Computed values

In the lab, Ag2MoO4 (Fd-3m) shows a highest zone-centre phonon of 872 cm⁻¹ (powder, 295 K, micro-Raman). Calculations on beta-Ag2MoO4 with PBE+U (remark: without LO-TO splitting) yield a highest zone-center phonon of 834 cm-1. In experiments on Fe2GeO4 (Fd-3m), the optical gap is 2.3 eV (spinel, single crystal, approximate, optical absorption edge). Calculations on Fe2GeO4 (Fd-3m) (on the r2SCAN+U structure) with PBEsol+DMFT at 600 K, paramagnetic yield a computed band gap of 1.8 eV. Experiment gives HgGa2S4 (I-4) a = 5.507, c = 10.23 Å (tetragonal). Calculations on defect chalcopyrite HgGa2S4 (I-4) with DFT (PBE) yield a lattice constant a of 5.646 Å and a lattice constant c of 10.419 Å. As measured, CaTaO2N (perovskite, Pnma) has an optical gap of 2.4 eV (powder, 298 K, diffuse reflectance onset). With r2SCAN with independent particles and HSE06's gap, where absorption reaches 1 per μm, we obtain for CaTaO2N (Pmc21) (on the r2SCAN structure) (remark: by direct transitions alone, 0.27 eV above the indirect gap) a computed optical gap of 2.95 eV.